First-principles data

Crystal	Space group	System	Theory	Remark	Result	expt.
Hg4Br3Cl3I2	Fmm2	-	r2SCAN+D3(BJ)	-	density 5.910 g/cm³; average nearest-neighbor distance 2.618 angstrom; lattice parameter a 8.473 angstrom; lattice constant b 8.664 angstrom; lattice constant c 21.47 angstrom; mean separation ⟨d⟩ between bromine and its 2 closest neighbors 2.642 angstrom	-
HfPdAgGa	No. 216	-	MACE-MPA-0 (machine-learned potential)	-	formation enthalpy -0.40 eV per atom	-
PbRu2O6	No. 162	-	SOGGA	-	formation enthalpy -1.04 eV per atom	-
LaAlGe	P6/mmm	-	mBEEF	-	computed E_gap 0.00 eV	LaAlGe (body-centred tetragonal, LaPtSi type, I41md): band gap = 0 eV (metallic, no gap)
Ti2Pb	P63/mmc	-	DFT-HSE06	-	mean atomic volume 18.7 Å³ per atom	-
CaLaAuZn	F-43m	-	MACE-MPA-0 (machine-learned potential)	-	bulk modulus B0 48 GPa	-
SrTi2C2	No. 139	-	DFT-HSE06	-	density of states within about 0.2 eV of the Fermi energy 0.297 states/eV per atom; single-crystal elastic constant C11 198.5 GPa; single-crystal elastic constant C12 53.06 GPa; single-crystal elastic constant C13 15.78 GPa; single-crystal elastic constant C33 138.3 GPa; single-crystal elastic constant C44 -1.13 GPa	-
CoCuPd8	Cmmm	at 3 GPa	DFT-r2SCAN	-	distance from Pd to its farthest first-shell neighbor 2.775 angstrom; relative volume change -1.579 %	-
Ca2BiNbO6	No. 148	-	DFT-PBEsol	without LO-TO splitting	highest phonon wavenumber at q = 0 (without LO–TO splitting) 720 cm-1	-
TiPtNiZn	No. 119	-	DFT-HSE06	doubtful: it includes the strain energy of another functional's geometry	formation enthalpy -0.72 eV per atom	-
CuInSSe	No. 9	-	DFT-PBEsol	-	bulk modulus B0 69 GPa	-
Sr2ZrSnO6	No. 12	-	r2SCAN+D3(BJ)-ATM	-	computed Eg (direct) 4.765 eV	-